Simulation summary

Q: What does AM05 give for KTlCr2F6 (No. 225) (+3% biaxial strain in the (001) plane)?
A: The largest local spin magnetic moment μ_spin is 3.721 Bohr magnetons, the strain energy per atom is 9.658 meV/atom and the half-trace of the in-plane stress tensor (compression negative) is 3.417 GPa.

Q: What does DFT-PBE give for La3Co13B2 (No. 191)?
A: The largest local spin magnetic moment μ_spin is 1.540 Bohr magnetons.

Task: estimate the LDA+U result for spinel CdCr2S4 (No. 227) (spins ferromagnetic).
Answer: largest local spin magnetic moment μ_spin 2.871 Bohr magnetons
Measurements on CdCr2S4 (normal cubic spinel, Fd-3m) find an ordered moment of 3 μB (single crystal, for Cr, 2 K, SQUID magnetometry).

Task: estimate the DFT (r2SCAN) result for LiCrS2 (No. 164) (remark: not the ground state).
Answer: largest local spin magnetic moment μ_spin 2.928 Bohr magnetons
Measurements on it find an ordered moment of 2.26 μB (powder, for Cr, neutron diffraction).